{"formula": "RbVBr6", "sg": "C2/m", "xc": "GGA-PBEsol", "volume [Å³ per atom]": 32.3}
{"formula": "InGa₅P₅Sb", "sg": "P3m1", "xc": "PET-OMat-S (machine-learned potential)", "volume [Å³ per atom]": 23.2}
{"formula": "AgAuCuPSe₄", "sg": "I4̄", "xc": "HSE", "volume [Å³ per atom]": 23.4}
{"formula": "Sr₂CuAgAl₄Si₂", "sg": "C2", "xc": "PET-OMat-S (machine-learned potential)", "volume [Å³ per atom]": 20.3}
{"formula": "BaIr2Ni", "sg": "R3m", "xc": "HISS", "volume [Å³ per atom]": 22.1}
{"formula": "AlRu", "sg": "P4/mmm", "xc": "BEEF-vdW", "volume [Å³ per atom]": 13.6, "measured": "AlRu (Pm-3m): volume 13.39 Å³/atom (diffraction)"}
{"formula": "MgCd₂S₃", "sg": "P3m1", "case": "under biaxial strain of +2.4% in the (0001) plane", "xc": "PET-OMAD-S (machine-learned potential)", "volume [Å³ per atom]": 24.6}
{"formula": "Ti₄GaGe", "sg": "P6̄m2", "xc": "PET-MAD-S 1.6 (machine-learned potential)", "volume [Å³ per atom]": 15.8}
{"formula": "GaAl₂B₂As₅", "sg": "R3m", "xc": "HSE", "volume [Å³ per atom]": 19.1}
{"formula": "MgTaPt₂", "sg": "P4/mmm", "xc": "HSEsol", "volume [Å³ per atom]": 15.4}
{"formula": "Ag₂CS₃", "sg": "P2₁/m", "xc": "HSE06+D3(BJ)", "volume [Å³ per atom]": 19.5}
{"formula": "Y₄Zr₄Pb₃Sb", "sg": "I4mm", "xc": "HSE", "volume [Å³ per atom]": 26.5}
{"formula": "Ti", "sg": "P6/mmm", "xc": "SCAN", "volume [Å³ per atom]": 17.0, "measured": "Ti (P63/mmc): volume 17.64 Å³/atom (diffraction)"}
{"formula": "CdZn₅Te₆", "sg": "R3m", "xc": "GGA-PBEsol", "volume [Å³ per atom]": 28.9}
{"formula": "SrCa₂Zr₃N₆", "sg": "C2/m", "xc": "vdW-DF2", "volume [Å³ per atom]": 14.6}
{"formula": "Sb₃Se₂", "sg": "R3̄m", "case": "under biaxial strain of -1.2% in the (0001) plane", "xc": "HSE", "volume [Å³ per atom]": 27.6}
{"formula": "In₂GaBP₃Sb", "sg": "Amm2", "xc": "TM", "remark": "doubtful: the cell isn't fully relaxed", "volume [Å³ per atom]": 21.9}
{"formula": "Rb₃Cr₃Te₅S", "sg": "Cm", "xc": "r²SCAN", "volume [Å³ per atom]": 29.6}
{"formula": "YAg₂Al", "sg": "P6₃/mmc", "xc": "GGA-PBEsol", "volume [Å³ per atom]": 19.9}
{"formula": "Al₅N₂P₃", "sg": "R3m", "xc": "HSE03", "volume [Å³ per atom]": 16.1}
{"formula": "Y2ScGaN4", "sg": "R3m", "xc": "LDA", "volume [Å³ per atom]": 12.0}
{"formula": "Ba₂CrNbSO₅", "sg": "I4mm", "xc": "GGA-PBEsol", "remark": "not the ground state", "volume [Å³ per atom]": 14.3}
{"formula": "ordered Hf₀.₅Zr₀.₅SeTe", "sg": "C2/m", "xc": "rVV10", "volume [Å³ per atom]": 29.1}
{"formula": "L12 FeCu₃", "xc": "r²SCAN", "remark": "not the ground state", "volume [Å³ per atom]": 11.8}
{"formula": "CdIn₂PbO₆", "sg": "R3", "xc": "LDA", "volume [Å³ per atom]": 12.9}
{"formula": "PtGa", "sg": "P63/mmc", "xc": "TPSS", "volume [Å³ per atom]": 17.0}
{"formula": "PdNiAs", "sg": "P6̄2m", "xc": "GGA-PBEsol", "volume [Å³ per atom]": 13.5}
{"formula": "Ta2Se3", "sg": "P21/m", "case": "+1.2% biaxial strain in the (100) plane", "xc": "HSE", "volume [Å³ per atom]": 20.3}
{"formula": "HGaO2", "sg": "R3m", "xc": "HSE", "volume [Å³ per atom]": 8.8, "measured": "HGaO2 (Pnma): volume 8.22 Å³/atom (293 K, diffraction)"}
{"formula": "ordered AlP₀.₈Sb₀.₂", "sg": "Cm", "xc": "r²SCAN", "volume [Å³ per atom]": 22.1}
{"formula": "ordered K₀.₅Rb₀.₅HF₂", "sg": "I422", "xc": "PET-MAD-S 1.6 (machine-learned potential)", "volume [Å³ per atom]": 14.4}
{"formula": "YGeS", "sg": "P4/nmm", "xc": "r²SCAN", "volume [Å³ per atom]": 20.9}